Computed values

- PtZr₃Hf₃Sb₂ (P6̄2m, hexagonal): PBEsol electronic DOS in a window of about ±0.2 eV centered on the Fermi energy 0.601 states/eV per atom
- Sn₂PbCaTe₄ (Imma, orthorhombic), ordering with Imma symmetry, 46% of pairs unlike: r2SCAN atomic volume 33 Å³/atom
- NbTe₄ (niobium tetratelluride) (P4/mcc, tetragonal), +2.25% axial strain in the [001] direction: r2SCAN cell parameter a 6.573 Å, unit-cell edge length c 7.095 Å, crystallographic density Dx 6.537 g/cc, average nearest-neighbor distance 2.910 Å, distance from tellurium to the closest atom in its first coordination shell 2.910 Å, distance from Te to its farthest first-shell neighbor 2.970 Å; vs measured: unstrained NbTe4 (P4/mcc): a = 6.499, c = 6.837 Å (subcell of incommensurately modulated structure)
- Zn₅CdS₅Se (P3m1, trigonal): PET-OMAD-S (machine-learned potential) elastic modulus C44 24.13 GPa, Poisson's ratio (Hill) 0.319, polycrystalline longitudinal sound velocity 4.887 km s⁻¹, vt (polycrystal) 2.520 km s⁻¹, elastic Debye temperature θD 306.4 K
- PtCo₄Mo (F4̄3m, cubic): LDA lowest optical-branch frequency at the BZ center (negative for an imaginary mode) 70.08 cm-1
- HgBeGe₂P₄ (Fmm2, orthorhombic): PET-MAD-S 1.6 (machine-learned potential) atomic volume 20 Å³/atom
- alpha-SnSe (Pnma), +2.25% shear strain between [010] and [001]: r2SCAN+rVV10 average nearest-neighbor distance 2.756 Å, distance from tin to the closest atom in its first coordination shell 2.756 Å, distance from Sn to its farthest first-shell neighbor 2.780 Å
- BaBiBS4 (C2/m): PBEsol (remark: doubtful) effective mass of electrons 0.57 m₀
- Fe₂LaC₂ (I4/mmm, tetragonal): HSE06 E_f 0.3 eV/atom
- U3O8 (P-62m): rVV10+U (remark: doubtful) E − E(Cmmm) -2.76 meV/atom
- L12 Ir₃Ta (Pm3̄m, cubic): HSE06 atomic volume 15 Å³/atom; vs measured: volume = 14.70 Å³/atom (diffraction)
- RuB (ruthenium monoboride) (P6̄m2, hexagonal), -1.6% axial strain in the [112̄0] direction: r2SCAN cell parameter a 2.858 Å, unit-cell edge length c 2.854 Å, crystallographic density Dx 9.299 g/cc, average nearest-neighbor distance 2.172 Å, distance from boron to the closest atom in its first coordination shell 2.172 Å, distance from B to its farthest first-shell neighbor 2.182 Å; vs measured: unstrained RuB (WC type, P-6m2): a = 2.852, c = 2.855 Å